How well do first-principles methods describe C6H10N3O11P2Tb (C2/c)?

Volume: calculated: r2SCAN+rVV10 10.28 Å³/atom | measured: 10.50 Å³/atom (103 K, diffraction)